First-principles data

compound & space group & case & measured & functional & result \\
\hline
EuTl16Al12 & I-43m & - & - & PBE+U & volume 25.8 Å³/atom \\
H$_2$O & P4$_2$nm & - & H2O (ice, P63/mmc): optical gap = 7.4 eV (ultraviolet absorption edge) & HSE06@PBE & calculated band gap 7.66 eV \\
ScInO$_3$ & R3m & - & - & SevenNet-0+D3(BJ) (machine-learned potential) & volume 13.0 Å³/atom \\
NaCl-type LiH & - & uniaxially strained by +1.5% along [110] & unstrained LiH (Fm-3m): volume = 8.16 Å³/atom (diffraction) & DFT-r2SCAN & volume 8.1 Å³/atom \\
Li3SnC2 & Imm2 & - & - & DFT-PBE & density 2.603 g/cm³; mean distance to the nearest neighbour 1.939 Å; lattice constant a 4.202 Å; lattice constant b 5.717 Å; lattice constant c 17.37 Å; mean distance from the Sn site to its first shell of neighbours 1.989 Å \\
SnHfSr$_2$O$_6$ & P4/mmm & P = 6 GPa & - & PET-OMat-S (machine-learned potential) & volume 13.5 Å³/atom \\
ordered Si$_{0.5}$Sn$_{0.5}$ & Fm-3m & - & - & DFT-PBEsol & density of states within about 0.2 eV of the Fermi level 0.542 states/eV per atom; mean Fermi velocity 12.94 10⁵ m/s \\
TiP$_2$S$_6$ & Fdd2 & - & a = 7.44, b = 10.842, c = 21.535 Å (diffraction, on the paper's own axes) & DFT-r2SCAN & lattice constant a 7.900 Å; lattice constant b 11.25 Å; lattice constant c 21.13 Å; density 2.136 g/cm³; mean distance to the nearest neighbour 2.062 Å \\